Crystal, Symmetry, Case, measured, Method, Remark, Result
rutile SnO2, P42/mnm, -1.5% uniaxial strain along [001], "unstrained SnO2 (rutile, P42/mnm): band gap = 3.7 eV", GLLB-SC, -, calculated band gap 2.7 eV
YbSi, Cmcm, -, -, PBE, -, cell volume per atom 23 Å^3/atom
Hg3Fe4O6F6, I-42m, -, -, PBE+U, -, largest atomic spin magnetic moment 4.090 Bohr magnetons
CdGe2Te3, P-3m1, -, -, r2SCAN, -, cell volume per atom 27 Å^3/atom
TiVGe2, Pmm2, +1.5% shear strain between [001] and [010], -, SevenNet-0 (machine-learned potential), doubtful: it relaxed to a cell whose proportions differ from the given one's by over 8%, total energy per atom referenced to zero strain 0.906 meV atom⁻¹; shear stress τ 1.223 GPa
ordered Cd0.5Zn0.5Te, P3m1, +0.8% uniaxial strain along [1-100], -, SevenNet-l3i5 (machine-learned potential), -, total energy per atom referenced to zero strain 0.243 meV atom⁻¹; axial stress under uniaxial loading (tensile positive) 0.296 GPa
TaSnS2Te2, P-6m2, -, -, PBE+D3(BJ), -, ρ_calc 7.364 g/cm3; nearest-neighbor distance averaged over all atoms 2.883 Å; cell parameter a 3.316 Å; lattice parameter c 14.66 Å; average distance from the Sn site to its 6 nearest neighbors 3.296 Å
tantalum trialuminide, I4/mmm, on the lattice of HfAl3, "unstrained TaAl3 (I4/mmm): band gap = 0 eV (metallic, no gap)", vdW-DF-cx, -, calculated band gap 0.0 eV
ordered Sn0.5Ge0.5S, P4/mmm, -, -, r2SCAN, -, cell volume per atom 22 Å^3/atom
elemental ruthenium, -, -2.4% biaxial strain in the (10-10) plane, -, PW91, without LO-TO splitting, top zone-centre optical mode 289 1/cm
CoFePt3Ni3, P-4m2, -, -, PBE, -, calculated band gap 0.0 eV
ordered W0.25Mo0.75S2, Imm2, +3.6% shear strain between [100] and [001], -, PBE+D3(BJ), doubtful, electron effective mass 0.59 m_0
CdZn6Se3Te4, R3m, +1% biaxial strain in the (0001) plane, -, r2SCAN, -, cell parameter a 4.270 Å; lattice parameter c 72.42 Å; ρ_calc 5.453 g/cm3; nearest-neighbor distance averaged over all atoms 2.559 Å; shortest Te–X distance (X in the first shell) 2.628 Å; largest Te–ligand distance in the first coordination shell 2.803 Å
TaNbO5, Pm, +2% uniaxial strain along [001], -, PET-OMat-S (machine-learned potential), -, total energy per atom referenced to zero strain 0.363 meV atom⁻¹; axial stress under uniaxial loading (tensile positive) 1.044 GPa
Ti2NbN3, I4/mmm, +0.75% biaxial strain in the (001) plane, -, r2SCAN, -, cell parameter a 3.070 Å; lattice parameter c 12.84 Å; ρ_calc 6.327 g/cm3; nearest-neighbor distance averaged over all atoms 2.109 Å; shortest Nb–X distance (X in the first shell) 2.171 Å; largest Nb–ligand distance in the first coordination shell 2.177 Å
HfTaC2, P4/mmm, -, "HfTaC2 (alloy, Fm-3m): Young's modulus = 559.3 GPa", PBEsol, -, density of electronic states g(E) within roughly 0.2 eV on either side of the Fermi level 0.262 states/eV per atom; Fermi-surface average of vF 8.119 10⁵ m/s; G_VRH 225.5 GPa; aggregate Young's modulus Y (VRH) 540.6 GPa; C11 582.1 GPa; C12 193.0 GPa